Task: estimate the r2SCANh result for LaSc(BH4)6 [P-31c].
Answer: first-step weight loss due to H2 release 2.49 %

Q: What does r2SCAN+rVV10 give for RbPbCl3 [R3m]?
A: The ρ is 3.71 g/cm³, the energy above the convex hull of competing phases is 85 meV/atom and the atomisation energy per atom is 3.31 eV atom⁻¹.

Task: estimate the r2SCAN meta-GGA result for the (010) surface plane of Mg3GaN3 [Cc].
Answer: IP 3.56 eV

Q: What does r2SCAN+rVV10 give for Al2GeSiTe6 [P1]?
A: The average volume per atom is 33.9 Å³ per atom.

Q: What does the RPA on the volume (on r2SCAN's orbitals) give for ZnCO3·5H2O [P-1]?
A: The equilibrium volume V0 within the random phase approximation (RPA) is 8.03 Å³ per atom.

Task: estimate the r2SCAN meta-GGA result for Li4Pt9H27 [P4/mmm].
Answer: ρ 8.22 g/cm³, energy above the convex hull of competing phases 14 meV/atom, atomisation energy per atom 3.19 eV atom⁻¹ and density of states at the Fermi energy 0.11 per eV per atom

Q: What does DFT (HSE06) give for CsTiO2 [I-42d] (start: HSE06)?
A: The bandgap of the HSE06 calculation used as input to G0W0 is 1.95 eV.

Q: What does r2SCAN meta-GGA give for V3CoNi2Si3 [P2_1/c]?
A: The highest magnetic moment on any atom is 1.25 μ_B, the Js is 0.00 T and the spin polarization ratio at the Fermi energy (absolute value) is 0.00 %.

Q: What does r2SCAN meta-GGA give for the (01-12) surface plane of KNaTi2Te4 [P-3m1]?
A: The γ_surf is 0.27 J m-2.

Q: What does r2SCAN meta-GGA give for Zn2SiO4-III [Pnma]?
A: The E_form is -2.25 eV atom⁻¹.
Experiment gives Zn2SiO4 (R-3) a formation enthalpy of -1636.7 kJ/mol (298 K).

Q: What does r2SCAN+DMFT at 600 K with a fixed double counting, paramagnetic give for ScCoNi4 [F-43m] (double counting: fixed, bands: r2scan, kelvin: 600)?
A: The charge gap of the paramagnetic DMFT solution is 0.0 eV, the largest long-lived local moment along one axis in paramagnetic DMFT is 1.63 μ_B and the max. local √⟨m_z²⟩ (DMFT) is 1.84 μ_B.

Q: What does r2SCAN meta-GGA give for Mo3CrC3 [Pmm2]?
A: The E_form is -0.12 eV atom⁻¹.

Task: estimate the r2SCAN meta-GGA result for CoRh2 [Pnma].
Answer: average volume per atom 13.0 Å³ per atom

Q: What does r2SCAN meta-GGA give for dhcp La [P63/mmc]?
A: The incompressibility is 23 GPa.
Experimentally, it has a bulk modulus of 27.9 GPa (4-layer polytype, CRC handbook value).

Task: estimate the r2SCAN meta-GGA result for MnAlSi [P4/mmm].
Answer: E_form -0.22 eV atom⁻¹

Q: What does HSE06 hybrid DFT give for vacancy-ordered double perovskite Rb2ZrI6 [Fm-3m]?
A: The calculated band gap is 2.54 eV.

Task: estimate the HSE06 hybrid DFT result for FePaO4 [I4_1/amd].
Answer: calculated lowest direct bandgap 3.80 eV

Q: What does r2SCAN meta-GGA give for Ba4CaGe [R-3m]?
A: The net spin moment is 0.00 μB per atom.

Task: estimate the r2SCAN meta-GGA result for K3Ti2NH3OF15 [P1].
Answer: E_form -2.71 eV atom⁻¹

Q: What does r2SCANh give for BeScON [Pca2_1]?
A: The net spin moment is 0.00 μB per atom.

Q: What does r2SCAN meta-GGA give for KSrV2O5F [P4/mmm]?
A: The average volume per atom is 11.5 Å³ per atom.

Task: estimate the r2SCAN+rVV10 result for InNbF8 [P2_1/c].
Answer: ρ 3.81 g/cm³, energy above the convex hull of competing phases 39 meV/atom and atomisation energy per atom 4.76 eV atom⁻¹

Task: estimate the r2SCAN meta-GGA result for Y3WN5 [P3_121].
Answer: average volume per atom 14.3 Å³ per atom

Q: What does r2SCAN meta-GGA give for Rh2Pt3Zn3 [Pmmm] (remark: the crystal is unstable)?
A: The energy to release solid Zn is 0.63 eV per Zn atom.